DFT results

[DFT (LDA)] orthorhombic CdVO3 (space group Cmcm), initial space group Cmcm: net magnetic moment μ = 0.18 μB/atom [measured: CdVO3 (Pnma): net moment 0.2 μB/atom (roughly, at 2 K, by SQUID magnetometry, on a polycrystal)]
[DFT-PBE] tetragonal La2RuAlO6 (space group I4/m): net magnetic moment μ = 0.10 μB/atom
[DFT-HSE06] cubic cesium hexachlororhenate (space group Fm-3m): net magnetic moment μ = 0.33 μB/atom
[DFT-PBEsol] MnFeBr4, atomically thin sheet, +2% in-plane uniaxial strain perpendicular to the shortest lattice vector: net magnetic moment μ = 1.50 μB/atom